First-principles data

crystal	space group	system	functional	calculated band gap [eV]	observed
rhombohedral SbTeI	R3m, No. 160	-	r2SCAN+rVV10	1.01	SbTeI (phase not stated): optical gap = 1.25 eV (along c, light polarised E parallel to c)
monoclinic HgSCN	C2/m, No. 12	-	r2SCAN+D4	2.57	-
tetragonal Ba₂NF	I4₁/amd, No. 141	-	DD-r2SCANH with spin-orbit coupling	1.34	-
YAl2SbS6	Pm	-	DD-r2SCANH with spin-orbit coupling	2.35	-
monoclinic MgP₄	P2₁/c, No. 14	-	hybrid DFT (HSE06)	1.16	-
rhombohedral NaBiTi₂O₆	R3, No. 146	-	hybrid DFT (HSE06)	4.05	Bi0.5Na0.5TiO3 (rhombohedral perovskite, R3c): band gap = 3.07 eV (powder, UV-vis absorption)
tetragonal TlReO₄	-	-	DD-r2SCANH with spin-orbit coupling	4.64	-
orthorhombic LiMgPO₄	Pna2₁, No. 33	-	r2SCAN+rVV10	5.97	-
monoclinic RbGeCl₃	P2₁/m, No. 11	-	hybrid DFT (HSE06)	4.70	optical gap = 3.9 eV (powder, UV-visible absorption edge)
orthorhombic YTeCl	Pmmn, No. 59	-	hybrid DFT (HSE06)	1.88	-
orthorhombic KNaTeO₄	Pmc2₁, No. 26	-	hybrid DFT (HSE06)	3.50	-
monoclinic TlC₂O₂	C2/m, No. 12	-	DD-r2SCANH with spin-orbit coupling	3.76	-
GeAsSe	P-3m1	-	r2SCAN+rVV10	0.00	-
triclinic YAuCl₆	P1, No. 1	non-spin-polarized	r2SCAN+D4	1.73	-
orthorhombic Bi₂GeO₅	Cmc2₁, No. 36	-	hybrid DFT (HSE06)	3.77	Bi2GeO5 (orthorhombic, Cmc21): optical gap = 3.35 eV (powder, nanostructure, from absorption edge near 370 nm, nanosheet microflowers, UV-vis diffuse reflectance)
hexagonal Mg₂ZnBN₃	P6₃/mmc, No. 194	-	hybrid DFT (HSE06)	2.16	-
monoclinic (NH₄)₃Si₄H₈Cl₃	P2, No. 3	-	DFT (r2SCAN)	3.38	-
rhombohedral AlRhO₃	R3m, No. 160	-	DD-r2SCANH with spin-orbit coupling	4.10	-
Li2ScTl	Fm-3m	-	DFT (r2SCAN)	0.00	-
rhombohedral KYSe₂	R3̄m, No. 166	-	evGW0	3.76	-
rhombohedral HgIn₃	R3̄m, No. 166	-	DFT (r2SCAN)	0.00	-
triclinic Cd₄Te₆O₁₃Cl₆	P1̄, No. 2	-	r2SCAN+D4	3.87	-
orthorhombic SeO₂	Ama2, No. 40	-	hybrid DFT (HSE06)	4.90	-
NaSr2As2H	P3m1	-	DFT (r2SCAN)	1.31	-
tetragonal LiC₂O₂	I4/m, No. 87	-	DD-r2SCANH	6.88	-
hexagonal SrNi₂Si	P6₃/mmc, No. 194	-	DFT (r2SCAN)	0.00	-
SrPdCl6	F-43m	-	hybrid DFT (HSE06)	1.92	-
cubic KAcS₂	Fd3̄m, No. 227	-	hybrid DFT (HSE06)	3.56	-
thortveitite-type Mg₂P₂O₇	-	-	hybrid DFT (HSE06)	7.49	-
cubic BiTeI	F4̄3m, No. 216	-	hybrid DFT (HSE06)	2.19	BiTeI (trigonal polar layered, P3m1): band gap = 0.36 eV (optical spectroscopy)
tetragonal KZnVO₄	I4̄, No. 82	-	hybrid DFT (HSE06)	5.17	-
rhombohedral LiSbTeO₆	R3, No. 146	-	hybrid DFT (HSE06)	3.22	-